Formula	Symmetry	Functional	Remark	Result	measured
B1 ZrN	-	PET-OMATPES (a learned potential that was trained on r2SCAN), at its own relaxed structure and not DFT's	-	atomic volume 12.1 Å3/atom	volume 11.99 Å³/atom (diffraction)
CdCl2-type NiCl₂	R-3m, #166	r2SCANh	-	theoretical min. direct gap 3.94 eV	band gap 4.7 eV (single crystal, 100 K, photoconductivity)
cubanite (CuFe2S3)	Pnma	r2SCAN0	in its own antiferromagnetic order	magnetic moment 0.00 Bohr magnetons per atom	-
zinc-blende GaN	F-43m	LAK	-	zone-center TO phonon frequency 541 cm^-1	zone-centre TO phonon 558 cm⁻¹ (zincblende, 300 K, Raman scattering)
Pb₅S₂I₆	C2/m, #12	PBE0	-	atomic volume 38.0 Å3/atom	volume 35.26 Å³/atom (diffraction)
W₂BiErO₉	Pnma, #62	PBE	-	E_f -2.33 eV atom⁻¹	-
BaAg2SnS4	I222	BLYP	-	lattice parameter a 6.978 Å; unit cell dimension b 7.722 Å; c lattice constant 8.482 Å	a = 6.854, b = 7.127, c = 8.117 Å (diffraction, on the paper's own axes)
AlTi₂C MAX phase	P6₃/mmc, #194	rVV10	-	lattice parameter a 3.075 Å; c lattice constant 13.725 Å	a = 3.04 Å (Cr2AlC type)
ErVO4	I41/amd	LDA	-	compression modulus 162 GPa	bulk modulus 134 GPa (single crystal, single-crystal XRD in helium)
bcc Fe	-	LDA	-	atomic volume 10.4 Å3/atom	volume 11.84 Å³/atom (diffraction)
CrLiGe₂O₆ pyroxene	-	r2SCAN+U	-	spin moment of chromium 2.40 μB	ordered moment 2.33 μB (monoclinic pyroxene, low-temperature, powder, for Cr, neutron diffraction)
ilmenite TiNiO₃	R-3, #148	PBE	-	lattice parameter a 5.059 Å; c lattice constant 13.842 Å	a = 5.031, c = 13.788 Å (ilmenite, 298 K)
TiCo₂Si	Fm-3m, #225	PBEsol	-	magnetic moment 0.49 Bohr magnetons per atom	saturation moment per atom 0.49 μB (L2_1 Heusler, 5 K, SQUID magnetometry)
MnP-type PtGe	Pnma	HSEsol	-	atomic volume 15.9 Å3/atom	volume 16.08 Å³/atom (diffraction)
tetragonal InTlTe₂	-	r2SCAN	-	atomic volume 34.1 Å3/atom	volume 32.28 Å³/atom (diffraction)
GdB₆	Pm-3m, #221	BEEF-vdW	-	spin moment of gadolinium 6.76 μB	ordered moment 6.9 μB (for Gd, neutron diffraction)